When Mg2GeO2Se2 (Cm) (-1.5% uniaxial strain along [010]) is calculated with vdW-DF-C09, the effective mass of electrons is 0.27 m₀.
When Ag5CuSn2 (Pmm2) is calculated with SevenNet-l3i5 (machine-learned potential), the minimum optical phonon frequency ω_min at the Γ point (imaginary modes negative) is 39.16 cm^-1.
We ran PBE0@PBE on CaHfO2S (P4/mmm) and found that its calculated electronic band gap is 4.7 eV.
We ran PET-OMat-S (machine-learned potential) on MnO2Zn (Cm) (remark: doubtful) and found that its bulk elastic modulus is 113 GPa.
We ran HSE06@PBE on MgP2Si (Pna21) (at the lattice parameters of MgSiAs2) and found that its calculated electronic band gap is 2.5 eV. As measured, unstrained MgP2Si (chalcopyrite, I-42d) has a band gap of 2.34 eV (UV-vis-NIR transmittance).
When chalcopyrite CuGaSe2 (I-42d) (ε_biax = -1.5% in the (001) plane) is calculated with PBE, the E(ε) − E(0) is 2.521 meV per atom and the average in-plane stress (σxx + σyy)/2 (tensile > 0) is -1.212 GPa.
We ran PBEsol on HfMo2TaZr2 (Imm2) (ε_biax = +3% in the (001) plane) and found that its lattice parameter a is 5.385 angstrom, its unit-cell parameter b is 5.904 angstrom, its cell length c is 7.344 angstrom, its theoretical density is 10.44 g/cm^3, its mean distance to the closest neighbouring atom is 2.798 angstrom and its shortest Zr–X distance (X in the first shell) is 2.704 angstrom.
We ran PBEsol on corundum-type In2O3 (R-3c) and found that its calculated lowest direct bandgap is 1.166 eV. In the lab, In2O3 (Ia-3) shows a band gap of 2.6 eV.
We ran PBE+U on F9MnNi2Rb3 (P63/mmc) and found that its lattice parameter a is 6.015 angstrom and its cell length c is 14.73 angstrom.
We ran AM05 on Al2NP (Ima2) (remark: doubtful: it includes the strain energy of another functional's geometry) and found that its E_f is -0.7 eV/atom.
We ran PBE on MoSi6W2 (C222) (under uniaxial strain of -0.5% in the [001] direction) and found that its longest Mo–X distance (X = first-shell neighbor) is 2.700 angstrom and its mean lateral strain ε_lat is 0.141 %.
We ran rev-vdW-DF2 on AcBr3 (P63/m) and found that its effective mass of electrons is 0.81 m₀.